DFT results

Crystal	Space group	Case	Functional	Remark	Static εr	expt.
InAl3Sb4	Pmm2	-	DFT-PBEsol	doubtful	14.6	-
GaAl2BP4	R3m	+2.4% biaxial strain in the (0001) plane, other dimensions held	DFT-r2SCAN	doubtful	10.9	-
monoclinic AcLuO2Se	#12	-	DFT-PBEsol	-	14.8	-
rhombohedral NaLuPoTe	#160	periodic 1/1 multilayer	DFT-r2SCAN	-	14.6	-
monoclinic CsK2Rb2F5 (cesium potassium rubidium fluoride)	#12	-3% [001] uniaxial strain, lateral dimensions fixed	DFT-r2SCAN	-	6.2	-
GeS2	Fdd2	+1.5% shear strain between [001] and [010]	DFT-PBEsol	-	7.0	-
tetragonal MgZn4Se5 (magnesium zinc selenide)	#119	ε_biax = -1.5% in the (001) plane	DFT-r2SCAN	-	8.8	-
tetragonal NaCdAsO4	#82	with the lattice vectors of NaZnAsO4	r²SCAN+D4	-	7.7	-
tetragonal HfZrSi2O8	#119	-	DFT-PBEsol	-	12.4	-
triclinic Sn3Pb5O12 (tin lead oxide)	#1	ε_biax = -0.5% in the (001) plane	DFT-r2SCAN	doubtful: the cell may not be fully relaxed	23.7	-
Cs2YLuS4	P-3m1	on the lattice of Cs2LaLuS4	DFT-r2SCAN	-	12.9	-
β′-MoO3	P21/c	-1% biaxial strain in the (001) plane	DFT-PBEsol	-	252.8	unstrained MoO3 (phase not stated): static permittivity = 12 (77 K, at 10 kHz)
cubic AgInC4N4	#215	at 3 GPa	DFT (LDA)	-	3.2	-
argutite (germanium dioxide)	-	+2% [110] uniaxial strain, lateral dimensions fixed	DFT-PBEsol	-	15.2	unstrained GeO2 (P42/mnm): static permittivity = 14.5 (single crystal, in the basal plane, infrared reflectance)
rhombohedral LaCoH6 (lanthanum cobalt hydride)	#166	ε_biax = -1.5% in the (0001) plane	DFT (LDA)	-	27.0	-
monoclinic NaGaGeSe2S2	#5	-	DFT-r2SCAN	-	8.2	-